First-principles data

When Hf2SnPtSe8 [P2/m] (uniaxial strain ε = +2.4% along [100]) is calculated with rVV10, the mean atomic volume is 25.6 Å³ per atom.
We ran r2SCAN meta-GGA on Hg4SiGe3 [R3m] and found that its electronic DOS in a window of about ±0.2 eV centered on the Fermi energy is 0.423 states/eV per atom.
We ran vdW-DF-cx on Al3PAs2 [P63mc] (-2% uniaxial strain along [1-100]) and found that its calculated band gap is 1.39 eV.
When CsAgBr2 [P4/nmm] is calculated with MACE-MPA-0+D3(BJ) (machine-learned potential), the mean atomic volume is 35.8 Å³ per atom. Measurements on CsAgBr2 (Cmcm) find a volume of 33.86 Å³/atom (diffraction).
We ran DFT (PBEsol) on AcBr2I [Cmcm] and found that its lowest q = 0 optical phonon frequency ν_opt (minus sign if imaginary) is 40.99 cm⁻¹, its ε∞ (isotropic average) is 4.930 and its directionally averaged long-wavelength refractive index is 2.220.
We ran GW (G0W0@r2SCAN) on Rb2LiIrO6 [Fm-3m] and found that its strong optical absorption onset E_onset at 10 μm⁻¹ is 2.236 eV, its R(589 nm) is 34.76 %, its index of refraction at 589 nm is 3.843, its imaginary refractive index (589 nm) is 0.325, its index of refraction at 193 nm is 1.772 and its imaginary refractive index (193 nm) is 0.005.
We ran TPSS on CaAg4P2 [Cmmm] and found that its calculated band gap is 0.00 eV.
We ran HISS on CaRu2P2 [I4/mmm] (on the lattice of YbRu2P2) and found that its electronic DOS in a window of about ±0.2 eV centered on the Fermi energy is 0.190 states/eV per atom.
When magnetite (Fe3O4) [Fd-3m] (uniaxial strain ε = +3% along [001]) is calculated with HSE06 hybrid DFT, the electronic DOS in a window of about ±0.4 eV centered on the Fermi energy is 0.188 states/eV per atom, the spin polarisation of the electronic states near the Fermi level is -100 %, the maximum atom-resolved spin moment is 4.009 Bohr magnetons, the strain energy is 3.962 meV per atom and the longitudinal stress in uniaxial tension (+) or compression (−) is 4.551 GPa. When unstrained Fe3O4 (Fd-3m) is measured, the ordered moment is 3.6 μB (single crystal, for Fe, 298 K, B (octahedral) site, possibly 1.2% Ti, room temperature uncertain).
We ran MVS on Co5Pd [P-3m1] and found that its electronic DOS in a window of about ±0.2 eV centered on the Fermi energy is 0.979 states/eV per atom, its spin polarisation of the electronic states near the Fermi level is -73.70 % and its maximum atom-resolved spin moment is 1.978 Bohr magnetons.
When In3GaSbPAs2 [Cm] is calculated with SevenNet-l3i5 (machine-learned potential), the mean atomic volume is 28.9 Å³ per atom.
We ran r2SCAN+rVV10 on Ba2AlTaO6 [Fm-3m] and found that its mean atomic volume is 12.6 Å³ per atom.
When NiCuS2 [P-4m2] is calculated with r2SCAN+rVV10, the incompressibility is 37 GPa.
When GaAl2PAs2 [P3m1] (biaxially strained by +2.4% in the (0001) plane) is calculated with r2SCAN meta-GGA, the cell parameter a is 4.059 Å, the c-axis lattice parameter is 9.596 Å, the density ρ is 3.693 g/cm3, the ⟨dNN⟩ is 2.429 Å, the shortest bond length from P to its first coordination sphere is 2.376 Å and the longest center-to-vertex distance in the P coordination polyhedron is 2.447 Å.
We ran r2SCAN meta-GGA on KTlCl4 [I4_1/a] and found that its formation energy from the elements is -1.37 eV atom⁻¹.
We ran r2SCAN meta-GGA on Nb2C [P-3m1] (uniaxial strain ε = -3.6% along [0001]) and found that its lowest q = 0 optical phonon frequency ν_opt (minus sign if imaginary) is 154.9 cm⁻¹.
We ran PET-OMAD-S (machine-learned potential) on Pb2Sn2S3Se [R3m] and found that its formation energy from the elements is -0.50 eV atom⁻¹.
When LaY2NC2 [P-3m1] (-2% biaxial strain in the (0001) plane) is calculated with r2SCAN meta-GGA, the mean atomic volume is 16.7 Å³ per atom.
We ran DFT (PBEsol) on In2AlP2As [Cm] (under 1 GPa pressure) and found that its mean atomic volume is 24.1 Å³ per atom.
When PtAg3 [Pm-3m] is calculated with DFT (PBEsol), the mean atomic volume is 16.1 Å³ per atom.
We ran HISS+SOC on Ba2CaWO6 [C2/m] and found that its calculated band gap is 5.17 eV. As measured, Ba2CaWO6 (I4/m) has a band gap of 3.6 eV (powder, diffuse reflectance).
We ran Tersoff (force field) on BeO [I4/m] (biaxially strained by +3% in the (001) plane) and found that its mean atomic volume is 9.8 Å³ per atom. In experiments on unstrained BeO (P63mc), the volume is 6.90 Å³/atom (diffraction).
When Sc3Co2Ga [P4/mmm] is calculated with SevenNet-l3i5 (machine-learned potential), the mean atomic volume is 16.7 Å³ per atom.
We ran HSE06 hybrid DFT on CdTe (+2% biaxial strain in (110), no Poisson relaxation) and found that its calculated band gap is 1.32 eV. Experiment gives unstrained CdTe (F-43m) a band gap of 1.45 eV (298 K).